At the revPBE level, ScGaAl2O6 (space group #8) shows a theoretical energy gap of 3.83 eV.
According to PBE+U, the TiIrO4 (010) surface (space group #14) (9.7 Å slab) (remark: doubtful: so small a gap may close between the k-points) has a theoretical energy gap of 0.03 eV.
According to revPBE+D3(BJ), a 2D form of GeAsSe (space group #52) (3L) has a theoretical energy gap of 1.58 eV.
At the rev-vdW-DF2 level, HfTiS2Se2 (space group Pm) shows a theoretical energy gap of 0.00 eV.
According to DFT-LDA, TaMo2 (space group Fmmm) has a theoretical energy gap of 0.00 eV.
At the DFT (PBEsol) level, the PdNiGaAl (110) surface (space group #99) (6.2 Å slab) shows a theoretical energy gap of 0.00 eV.
As measured, GeTe (amorphous) has an optical gap of 0.7 eV (amorphous). According to PBE+rVV10L, cubic GeTe (space group Fm-3m) has a theoretical energy gap of 0.16 eV.
Measurements on PbS (Fm-3m) find a band gap of 0.41 eV (powder, diffuse reflectance). At the HSEsol level, galena (PbS) (space group Fm-3m) shows a theoretical energy gap of 0.83 eV.
According to DFT (r2SCAN), the Al3InP2Sb2 (010) surface (space group #8) (6.3 Å slab) has a theoretical energy gap of 0.58 eV.
At the hybrid DFT (HSE06) level, Cd3Zn3S4Se2 (space group P3m1) shows a theoretical energy gap of 2.14 eV.
According to HSE06@PBE, SnSi2O6 (space group #15) has a theoretical energy gap of 4.85 eV.
At the PBE0@PBE level, MgCdZn2Se4 (space group #156) shows a theoretical energy gap of 2.68 eV.